lead nickel tungstate in Fm-3m by r2SCAN+U => formation enthalpy -1.7 eV atom⁻¹
Mn3Na2I8 in R-3m by r2SCAN+U+rVV10 => magnetization M 0.0 μB per atom
SnPbSr2S4 in P2/m by r2SCAN+rVV10 => formation enthalpy -1.5 eV atom⁻¹
ZrPbF8 in Pc by r2SCAN+rVV10 => energy above the convex hull of competing phases 11 meV/atom
paraelectric tin selenohypodiphosphate by HSE06+D3 => magnetization M 0.0 μB per atom
VHfF8 in Cmmm by r2SCAN+rVV10 => computed energy gap 1.6 eV
PdTa2S6 in C2/m by r²SCAN => atomic volume 21 Å³ per atom; vs measured: volume 19.25 Å³/atom (diffraction)
In2Ag2GeS6 in Cc by r2SCAN+rVV10 => atomic volume 23 Å³ per atom
NiK4O4 in P42/nmc by r²SCAN => calculated density 2.93 g/cm3, energy above the convex hull of competing phases 32 meV/atom, cohesive energy 3.44 eV atom⁻¹
EuLaSi4 in I-4m2 by r²SCAN => formation enthalpy -0.6 eV atom⁻¹
HgCrF6 in R-3, bands: r2scan, kelvin: 600 by r2SCAN+DMFT on the frontier bands at 600 K, paramagnetic => PM-phase bandgap E_g with the frontier bands treated in DMFT 3.7 eV, long-time local moment m_z (frontier-band DMFT, PM phase) 2 μ_B, single-axis instantaneous local moment (frontier-band DMFT) 2 μ_B
MoAc2H6 in Fm-3m by r²SCAN => calculated density 7.61 g/cm3, energy above the convex hull of competing phases 89 meV/atom, cohesive energy 3.48 eV atom⁻¹
AgReO4 in I41/a by HSE06 => computed minimum direct energy gap 4.25 eV, computed band gap in the presence of spin-orbit coupling 4.12 eV, calculated density 6.65 g/cm3, energy above the convex hull of competing phases -146 meV/atom; vs measured: density 7.05 g/cm³ (298 K)
Mg(HF)2(BF4)2 in P21/c by r2SCAN+rVV10 => formation enthalpy -2.9 eV atom⁻¹
Bi2AuPr in P4/nmm by r2SCAN+rVV10 => calculated density 11.58 g/cm3, energy above the convex hull of competing phases 53 meV/atom, D(E_F) 0.29 per eV per atom
ZnBaOTe in R3m by HSEsol => computed minimum direct energy gap 2.94 eV, calculated density 5.72 g/cm3, energy above the convex hull of competing phases 26 meV/atom
Al3Zr2C4 in P-6m2 by r²SCAN => calculated density 4.71 g/cm3, energy above the convex hull of competing phases 159 meV/atom, cohesive energy 6.30 eV atom⁻¹, D(E_F) 0.18 per eV per atom; vs measured: Al3Zr2C4 (P63mc): density 4.73 g/cm³ (ceramic)
CaLiP in P63/mmc by r²SCAN => formation enthalpy -1.2 eV atom⁻¹
IrTc3 in P63/mmc by r²SCAN => magnetization M 0.0 μB per atom
TiV2Mn2 in P4/nmm by r²SCAN => calculated density 6.24 g/cm3, energy above the convex hull of competing phases 44 meV/atom, cohesive energy 4.23 eV atom⁻¹, D(E_F) 0.85 per eV per atom
Zn2Ba3As4 in C2/m by GGA-PBE => formation enthalpy -0.9 eV atom⁻¹
Hf3Ta2Ge3C in C2/m by r²SCAN => formation enthalpy -0.7 eV atom⁻¹
InAsF6 in R-3 by r²SCAN => magnetization M 0.0 μB per atom
KFe(CN)3 in R-3m by r²SCAN => calculated density 2.36 g/cm3, energy above the convex hull of competing phases 63 meV/atom, cohesive energy 5.50 eV atom⁻¹
PbPd2Ba2 in Fdd2 by r²SCAN => formation enthalpy -0.7 eV atom⁻¹
CoNi2Te2 in P21/m by GGA-PBE => atomic volume 18 Å³ per atom
LiSmS2 in R-3m by r2SCAN+rVV10 (remark: 4f moments left out) => magnetization M 0.0 μB per atom
Mn2LiGe in Cmcm by r²SCAN => maximum spin polarization of the current over all directions 78 %, maximum altermagnetic spin splitting 1.32 eV, average altermagnetic (AM) splitting of opposite-spin bands 0.416 eV, altermagnetic (AM) stabilisation energy ΔE = min(E_non-AM) − min(E_AM) 118.7 meV per magnetic atom
Al3B2P5O20 in C2 by r²SCAN => ion-clamped dielectric constant (r²SCAN) 2.28
calcium carbonate in Ama2 by PBE0 => computed minimum direct energy gap 7.84 eV, calculated density 2.66 g/cm3, energy above the convex hull of competing phases 48 meV/atom; vs measured: CaCO3 (calcite (Iceland spar), R-3c): density 2.7 g/cm³ (290 K)
ReScBa2O6 in Fm-3m by r²SCAN => largest site-resolved magnetic moment 0.84 μ_B, magnetisation μ_0M 0.00 T, absolute spin polarisation at the Fermi level 0.0 %, min(E_non-FM) − E_FM -15 meV per magnetic atom; vs measured: ordered moment 0.52 μB (powder, for Re, 6 K, elastic neutron scattering)
MoNbTi in P4/nmm by r²SCAN => atomic volume 17 Å³ per atom